Computed values

Compound & Symmetry & Case & Functional & Remark & Result & experiment \\
\hline
Al2C3Ti5 MAX phase & - & - & LAK & doubtful: it includes the strain energy of another functional's geometry & ΔHf -0.82 eV atom⁻¹ & - \\
Co2Hf2InIr2Zn & P-4m2 & - & DFT-PBEsol & doubtful: two programs disagree under PBEsol & imaginary part of the refractive index at 193 nm 2.211 & - \\
Ca2InO6W & Fm-3m & - & HLE17 & doubtful: the average over energy may be far from the value at the Fermi level itself, and can even change the other way & electronic DOS in a window of about ±0.2 eV centered on the Fermi energy 0.801 states/eV per atom & - \\
C4SnTa3 & Pm & - & PET-OMat-S (machine-learned potential) & - & wavenumber of the lowest-lying optical phonon at the Brillouin zone centre (negative if imaginary) 51.63 cm^-1 & - \\
TaIr3Al2 & P4/mmm & - & PET-MAD-S 1.6 (machine-learned potential) & - & ΔHf -0.93 eV atom⁻¹ & - \\
AgAl6Cu2Ni & P3m1 & - & DFT (LDA) & - & V/N 14.5 Å3/atom & - \\
AlMo5W4 & P4/mmm & - & DFT-r2SCAN & - & crystal density 13.12 g/cm3; average nearest-neighbor distance 2.710 Å; a-axis length 3.172 Å; c-axis lattice parameter 15.62 Å; average W-site bond length (first coordination sphere) 2.845 Å & - \\
Fe2NiZnC & P4/mmm & - & WC & doubtful: it includes the strain energy of another functional's geometry & ΔHf -0.07 eV atom⁻¹ & - \\
corundum-type Mg4O9Ta2 & - & (0001)-plane biaxial strain: -0.75% & DFT-HSE06 & - & V/N 10.6 Å3/atom & unstrained Mg4O9Ta2 (P-3c1): volume = 10.82 Å³/atom (diffraction) \\
InGaAlTe3 & Cm & +1.6% biaxial strain in the (001) plane & HSE06+D3 & - & V/N 33.8 Å3/atom & - \\
Mg2Y2O5 & P63/mmc & on the lattice of Mg2Sc2O5 & SCAN & - & calculated band gap Eg 3.48 eV & - \\
B19 MoRh & - & uniaxial strain ε = -1.2% along [100] & DFT-r2SCAN & - & V/N 14.5 Å3/atom & - \\
gamma-InSe & - & uniaxial strain ε = +1% along [1-100] & HSE06+D3 & - & V/N 30.2 Å3/atom & - \\
HgP2 & R3m & - & optPBE-vdW & - & calculated band gap Eg 0.74 eV & - \\
Bi2Li2Th & P-3m1 & - & DFT-PBEsol & - & electron effective mass 0.35 m0 & - \\
N3W2Zr2 & C2/m & uniaxial strain ε = +1.6% along [100] & BLYP & - & electronic DOS in a window of about ±0.2 eV centered on the Fermi energy 0.256 states/eV per atom & - \\
C14H9I & Pnma & at 3 GPa & rVV10 & - & calculated band gap Eg 2.23 eV & - \\
CV2 & P-3m1 & uniaxial strain ε = -1.2% along [0001] & HISS & - & V/N 10.2 Å3/atom & unstrained CV2 (Pbcn): volume = 10.99 Å³/atom (diffraction) \\
AuInSr2 & Amm2 & - & mBEEF & - & electronic DOS in a window of about ±0.2 eV centered on the Fermi energy 0.799 states/eV per atom; mean Fermi velocity ⟨vF⟩ 4.125 10⁵ m/s & - \\
alpha-B & R-3m & (11-20)-plane biaxial strain: +2.4% & LMBJ & doubtful & electron effective mass 0.65 m0 & unstrained B (β-rhombohedral, R-3m): electron mass = 4.5 m_e \\
SSeZr & Pmn2_1 & - & r2SCAN+D3(BJ) & - & ΔHf -1.73 eV atom⁻¹ & - \\
MnSTe & F-43m & - & DFT-HSE06 & - & calculated band gap Eg 0.36 eV & - \\
Ge3Si4C3 & R3m & - & PET-MAD-S 1.6 (machine-learned potential) & without LO-TO splitting & highest-frequency Γ mode without LO–TO splitting 810 cm^-1 & - \\
GaNTi3 & Cmcm & - & DFT-PBEsol & - & wavenumber of the lowest-lying optical phonon at the Brillouin zone centre (negative if imaginary) 139.6 cm^-1 & - \\
CoFe6 & R-3m & - & DFT-PBEsol & - & C44 90.75 GPa; νH 0.292; vL (polycrystal) 6.338 km/s; aggregate shear-wave velocity VS 3.433 km/s; θD from the mean sound velocity 513.5 K & - \\
ScTiFe2C & P4/mmm & - & DFT-PBEsol & doubtful & V/N 12.1 Å3/atom & - \\
BiNiSn & R-3m & - & HSE06+D3(BJ) & - & calculated band gap Eg 0.00 eV & - \\
anatase O2Ti & - & sheared by +1.5% between the [001] and [110] axes & DD-RSH-CAM & - & calculated band gap Eg 4.60 eV & unstrained O2Ti (I41/amd): optical gap = 3.2 eV (the edge, not the first allowed direct transition, at room temperature, by optical absorption) \\
Hg4S2SnTe3 & I4mm & - & DFT-r2SCAN & - & V/N 26.7 Å3/atom & - \\
Cd2N4NbW & P-6m2 & P = 2.5 GPa & WC & - & electronic DOS in a window of about ±0.2 eV centered on the Fermi energy 0.354 states/eV per atom & - \\
RbPrSe2 & R-3m & at 1 GPa & DFT-HSE06 & - & max. atomic spin moment ms 1.985 μB & - \\
Ag7Au & C2/m & - & DFT (LDA) & - & electronic DOS in a window of about ±0.2 eV centered on the Fermi energy 0.249 states/eV per atom & - \\